Calculated properties

CuPt-type In₀.₅Ga₀.₅As, (0001) plane strained biaxially by -0.5% | HSE06 hybrid DFT | calculated band-gap energy: 0.23 eV; vs experiment: In0.5Ga0.5As (alloy, F-43m): band gap = 0.72 eV (polycrystal, 300 K, direct, n = 5e16 to 2.5e18 cm-3, photoconductivity)
ordered Ge₀.₁₂₅Si₀.₈₇₅ (space group #12), (010) plane strained biaxially by +1.5% | r2SCAN meta-GGA | longest Ge bond length in the first coordination shell: 2.426 Å | strain component in the direction normal to (010): -0.640 %
InGaAlP₃ (space group #21) | PW91 | m_e*: 0.20 m₀
Zr₂CN (space group #123), under uniaxial strain of -3% in the [001] direction | GGA-PBEsol | mean transverse strain ε_trans: 0.546 %
MgZn₂O₃ (space group #156), (0001) plane strained biaxially by -1% | CHGNet 0.3.0 (machine-learned potential) | volume per atom: 12.2 Å3/atom
EuSrO₂ (space group #10), under uniaxial strain of +3.6% in the [001] direction | PET-OMat-S (machine-learned potential) | strain energy per atom: 9.345 meV/atom | axial stress under uniaxial loading (tensile positive): 4.833 GPa
Ga₂AlN₃ (space group #156) | r2SCAN+D3(BJ) | hole effective mass m_h* harmonically averaged over directions: 0.491 m₀
ordered Mg₀.₂₅Cd₀.₇₅Se (space group #38), under uniaxial strain of -3% in the [100] direction | revPBE | hole effective mass m_h* harmonically averaged over directions: 0.252 m₀ | strain energy per atom: 3.790 meV/atom | axial stress under uniaxial loading (tensile positive): -1.334 GPa
rock-salt PbTe (space group #225) | DFT-LDA | volume per atom: 33.0 Å3/atom; vs experiment: volume = 33.90 Å³/atom (diffraction)
Li₂HfMoO₆ (space group #146) | AM05 | volume per atom: 11.3 Å3/atom
cubic In₂Ge₂O₇, (110) plane strained biaxially by +1% | PBE+D3(BJ) | calculated band-gap energy: 1.25 eV; vs experiment: unstrained In2Ge2O7 (C2/m): band gap = 4.43 eV
Mg6As2BiSb (space group Ama2) | GGA-PBE | volume per atom: 27.5 Å3/atom
Sn₂ZrTiO₆ (space group #160) | PW91 | m_e*: 1.43 m₀
LaAlO₃ (space group #140), under 9 GPa | GGA-PBE (remark: doubtful: it includes the strain energy of another functional's geometry) | enthalpy relative to the Pm3̄m phase: -1.59 meV/atom
CoPd2Au2Cu (space group Pm), -1% biaxial strain in the (001) plane | EAM (force field) | strain energy per atom: 2.466 meV/atom | ⟨σ_∥⟩ (tension positive): -2.779 GPa
Sn2W2Se5Te3 (space group P3m1) | rev-vdW-DF2 | density of states within about 0.4 eV of the Fermi energy: 0.326 states/eV per atom